Simulation summary

According to r²SCAN, rhombohedral TbOF has a volume of 13.3 Å³/atom.
According to PBE, Na4CO4 [I-42m] has a volume of 14.9 Å³/atom.
According to r²SCAN, hexagonal Ra2MnReO6 [P-6m2] has a volume of 13.9 Å³/atom.
At the PBE level, Ta3Co2B3 [Cmcm] shows a volume of 11.1 Å³/atom.
At the r²SCAN level, hexagonal Li2Ta2AlN2 [P6_3/mmc] shows a volume of 11.4 Å³/atom.
According to r²SCAN, trigonal Pd2P2O7 [P-31m] has a volume of 13.4 Å³/atom.
At the PBE level, hexagonal ErAgGe [P-62m] shows a volume of 20.5 Å³/atom. When it is measured, the volume is 20.03 Å³/atom (diffraction).
According to r2SCAN+rVV10, monoclinic Cr(SeO3)2 [P2_1/c] has a volume of 12.8 Å³/atom.
At the r²SCAN level, tetragonal Ag5Re3O12 [P-4] (nonmagnetic calculation) shows a volume of 17.8 Å³/atom.
According to PBE, Cs3Ca2H7 [I4/mmm] has a volume of 22.1 Å³/atom.
According to r²SCAN, stannite CuZn2GaSe4 [I-42m] has a volume of 22.3 Å³/atom.
At the r²SCAN level, hexagonal CaIn2P2 [P6_3/mmc] shows a volume of 24.8 Å³/atom. In experiments on it, the volume is 24.39 Å³/atom (90 K, diffraction).
According to r2SCAN+U, orthorhombic RbLiMnO3 [Cmcm] has a volume of 12.5 Å³/atom.
At the r2SCAN+U level, NiPd3O6 [Immm] shows a volume of 10.8 Å³/atom.
At the r²SCAN level, Al3B2P5O20 [C2] shows a volume of 13.0 Å³/atom.
According to r²SCAN, Y6PtAs2 [P-62m] has a volume of 25.3 Å³/atom.
At the r2SCAN+rVV10 level, tetragonal CsGa4As3Se2 [P-4m2] shows a volume of 25.2 Å³/atom.
At the r2SCAN+U level, monoclinic Ni(VO)2(PO4)2 [P2_1/c] shows a volume of 11.2 Å³/atom.
At the PBE level, spinel ZnCr2S4 [Fd-3m] shows a volume of 17.9 Å³/atom. In the lab, it shows a volume of 17.72 Å³/atom (diffraction).
According to r2SCANh, AuAlO2 [R-3m] has a volume of 11.1 Å³/atom.
At the r2SCAN+D4 level, beta-P4S5 shows a volume of 23.2 Å³/atom. As measured, it has a volume of 23.20 Å³/atom (diffraction).
According to r2SCAN+U, triclinic BiNiO(AsO4) [P-1] has a volume of 13.1 Å³/atom. Experiment gives it a volume of 12.98 Å³/atom (diffraction).
At the r2SCAN+rVV10 level, orthorhombic Ca3GaP3 [Pnma] shows a volume of 22.5 Å³/atom.
At the r2SCAN+rVV10 level, orthorhombic Mg3ZnS4 [Cmmm] shows a volume of 17.1 Å³/atom.
According to PBE, hexagonal Sc3Ru3PS2 [P-62m] has a volume of 14.9 Å³/atom.
At the PBE level, cubic NaMgCoH6 [F-43m] shows a volume of 8.1 Å³/atom.
At the r²SCAN level, tetragonal Mn5FeIr3Pt [I4_1md] shows a volume of 13.7 Å³/atom.
According to r²SCAN, SiHS [R-3] has a volume of 25.4 Å³/atom.
At the r²SCAN level, orthorhombic ZrO2 [Pnma] shows a volume of 14.4 Å³/atom. When ZrO2 (P21/c) is measured, the volume is 11.73 Å³/atom (298 K, diffraction).
According to r²SCAN, TlHgF3 [R3m] has a volume of 18.5 Å³/atom.
According to r²SCAN, trigonal Pb2Fe5O9 [P-3m1] has a volume of 14.1 Å³/atom.
According to r²SCAN, tetragonal CsAuF2 [I4/mcm] has a volume of 23.3 Å³/atom.